Calculated properties

| formula | space group | system | lab value | theory | remark | result |
|---|---|---|---|---|---|---|
| Ni6CuIn5 | Pmm2, orthorhombic | - | - | MACE-MPA-0 (machine-learned potential) | - | ΔHf -0.12 eV per atom |
| Sb4Se3Te3 | C2/m, monoclinic | (010) face, 8.3 Å thick film | - | DFT-LDA | - | valence band maximum below the vacuum level 5.11 eV |
| WS2 | - | neutral S-on-W antisite defect in a sheet, periodic cell with 36 atoms | - | DFT (PBE) | - | calculated widest band gap in the vicinity of the Fermi level 0.497 eV; calculated occupied-unoccupied gap 0.497 eV |
| ScSbSe2Te | R3m, rhombohedral | nanosheet, 1 layer thick | - | HSE06 hybrid DFT | doubtful | conduction band minimum below the vacuum level 4.64 eV |
| TiPtSi2 | Pmn2_1, orthorhombic | - | - | PET-MAD-S 1.6 (machine-learned potential) | - | bulk elastic modulus 148 GPa |
| Sr3CaHf2Sn2O12 | P-4, tetragonal | - | - | DFT (PBEsol) | - | ΔHf -2.93 eV per atom |
| wurtzite MgTe | - | Sb at the Te position, 1 of 18 replaced | - | revTPSS | - | total spin moment per cell 1 μB; maximum site-projected spin moment 0.234 μB |
| Hf2ZrS4Te2 | C2/m, monoclinic | nanosheet, 1 layer thick | - | r²SCAN+D3(BJ) | - | ΔHf -1.51 eV per atom |
| HgZnSe2 | R3m, rhombohedral | (11-20) face, 10.4 Å thick film | - | HSE06 hybrid DFT | - | conduction band minimum below the vacuum level 4.31 eV |
| Zn5SeTe4 | I-4 | (100) surface, 14.2 Å film | - | DFT (PBE) | - | valence band maximum below the vacuum level 5.18 eV |
| alpha-GeTe | R3m | (11-20) surface, 6.2 Å film | - | RPBE | - | valence band maximum below the vacuum level 4.47 eV |
| La3TeS2 | I4/mmm, tetragonal | - | - | WC | - | ΔHf -1.94 eV per atom |
| ZrSiC2 | P3m1, trigonal | - | - | DFT-LDA | - | calculated widest band gap in the vicinity of the Fermi level 0.364 eV; calculated occupied-unoccupied gap 0.364 eV |
| RhTe2 | Pnnm, orthorhombic | (100) face, 5.4 Å thick film | - | DFT (PBEsol) | - | nearest-neighbor distance averaged over all atoms 2.553 angstrom; film thickness measured between the outermost atomic centers 4.864 angstrom; closest atom–atom distance 2.544 angstrom |
| ZrSn3S8 | C2/m | sheet, 1 layer | - | r²SCAN+D3(BJ) | - | cleavage energy Ecl 0.29 J/m² |
| Fe3CoB4 | Pm, monoclinic | P at the B position (site 3 of 4), x_P = 25% | - | r2SCAN meta-GGA | - | electronic DOS in a window of about ±0.4 eV centered on the Fermi energy 0.597 states/eV per atom; near-EF spin polarization -28.96 %; total spin moment per cell 4.75 μB; maximum site-projected spin moment 1.834 μB |
| NiBi2TiS6 | R3 | - | - | DFT (PBE) | not the ground state | maximum site-projected spin moment 1.111 μB |
| wurtzite HgTe | P63mc | (10-10) surface, 12.0 Å film | - | revPBE | doubtful: it includes the strain energy of another functional's geometry | surface energy per unit area 0.01 J/m² |
| MgNiF4 | Cmmm | - | - | DFT (PBEsol) | - | electron band mass 2.12 m_0 |
| zinc-blende CdTe | - | Hg at the Cd position, 1 of 16 replaced | - | DFT-LDA | - | substitution energy 0.46 eV |
| CdZnNBr | R3m | - | - | DFT (PBE) | - | volume per atom 17.7 Å³/atom |
| Ga3Al2P5 | Cm | - | - | DFT (PBEsol) | - | unit cell dimension a 6.668 angstrom; lattice constant b 3.863 angstrom; cell length c 15.87 angstrom; volumetric mass density 3.430 g cm⁻³; nearest-neighbor distance averaged over all atoms 2.357 angstrom; mean nearest-neighbour (NN) distance of gallium for a coordination number of 4 2.358 angstrom |
| RbVF3 | Pm-3m, cubic | W at the vanadium position, 1 of 8 replaced | - | r2SCAN meta-GGA | doubtful: it includes the strain energy of another functional's geometry | substitution energy 7.27 eV |
| lautite (CuAsS) | Pnma | - | a = 11.347, b = 3.753, c = 5.453 Å (298 K, diffraction, on the paper's own axes); CuAsS (lautite, Pna21): density = 4.9 g/cm³ | DFT (PBE) | - | unit cell dimension a 11.45 angstrom; lattice constant b 3.837 angstrom; cell length c 5.480 angstrom; volumetric mass density 4.705 g cm⁻³; nearest-neighbor distance averaged over all atoms 2.302 angstrom; closest atom–atom distance 2.301 angstrom |
| MgCd2ZnO4 | Pm, monoclinic | neutral vacant Mg site, periodic cell with 32 atoms | - | DFT (PBEsol) | - | average outward displacement of the defect's nearest neighbors 0.235 angstrom; greatest distance moved by any host atom 0.300 angstrom |
| KNa2Au3Sb2 | R3m, rhombohedral | - | - | DFT (PBE) | - | electron band mass 0.11 m_0 |
| Fe2As | P4/nmm, tetragonal | (100) face, 8.9 Å thick film | - | r2SCAN meta-GGA | doubtful | E_vac − EF 4.66 eV |
| Zr3Ga2 | P4/mbm, tetragonal | (100) face, 10.9 Å thick film | - | DFT (PBE) | - | E_vac − EF 3.23 eV |
| YSc2AlN4 | P2/m, monoclinic | neutral vacant Sc site (site 2 of 2), periodic cell with 32 atoms | - | DFT (PBEsol) | doubtful: the moment doesn't fit the electron count, so bands are partly filled on this k-mesh | total spin moment per cell 1.139 μB; maximum site-projected spin moment 0.141 μB |
| ZrTi3O8 | C222, orthorhombic | N at the O position (site 2 of 3), 1 of 24 replaced | - | DFT (PBE) | - | substitution energy 5.02 eV |
| PdPt3 | Pm-3m, cubic | - | - | DFT (PBE) | - | unit cell dimension a 3.956 angstrom; volumetric mass density 18.56 g cm⁻³; nearest-neighbor distance averaged over all atoms 2.797 angstrom; closest atom–atom distance 2.797 angstrom |
| PdSeS | Pca2_1, orthorhombic | (010) face, 17.1 Å thick film | - | DFT-LDA | doubtful: it includes the strain energy of another functional's geometry | surface energy per unit area 0.97 J/m² |